{"compound": "LiGaWMo2O8", "space_group": "Cm", "method": "HSE06 hybrid DFT", "V/N [A^3/atom]": 10.2}
{"compound": "Cs2RbHf3Ge3SbO16", "space_group": "Cm", "method": "r2SCANh", "V/N [A^3/atom]": 20.9}
{"compound": "Tl4In8Sn3Te19", "space_group": "C2", "method": "r2SCAN+rVV10", "V/N [A^3/atom]": 36.4}
{"compound": "Ti3GeO8", "space_group": "P-4m2", "method": "HSE06 hybrid DFT", "V/N [A^3/atom]": 11.1}
{"compound": "BaCuZn2", "space_group": "R-3m", "method": "DFT (PBEsol)", "V/N [A^3/atom]": 22.6}
{"compound": "ZrMoSn", "space_group": "I4/mmm", "method": "r2SCAN meta-GGA", "V/N [A^3/atom]": 20.4}
{"compound": "ZnPt3O4", "space_group": "P-43n", "method": "r2SCAN meta-GGA", "V/N [A^3/atom]": 11.7}
{"compound": "PtGeTe", "space_group": "Pca21", "method": "r2SCAN+rVV10", "V/N [A^3/atom]": 20.6}
{"compound": "RbHgAuSnTe4", "space_group": "C2", "method": "r2SCAN meta-GGA", "V/N [A^3/atom]": 38.4}
{"compound": "BaSr2V2O8", "space_group": "R-3m", "method": "HSE06 hybrid DFT", "V/N [A^3/atom]": 14.6}
{"compound": "ordered Sn0.8Si0.2Te", "space_group": "P1", "method": "r2SCAN+rVV10", "V/N [A^3/atom]": 30.9}
{"compound": "Li3AgNb4O12", "space_group": "Im-3", "method": "HSE06 hybrid DFT", "V/N [A^3/atom]": 10.8}
{"compound": "NiGe2SiO7", "space_group": "P1", "method": "DFT (PBEsol)", "V/N [A^3/atom]": 10.4}
{"compound": "FeO", "space_group": "P42/mmc", "method": "r2SCAN+U", "V/N [A^3/atom]": 12.2, "measured": "FeO (R-3m): volume 10.05 Å³/atom (10 K, diffraction)"}
{"compound": "BaY4Si3O13", "space_group": "P63", "method": "r2SCAN meta-GGA", "V/N [A^3/atom]": 12.8}
{"compound": "ordered Ga0.2Al0.8As", "space_group": "I-4", "method": "HSE06 hybrid DFT", "V/N [A^3/atom]": 22.9}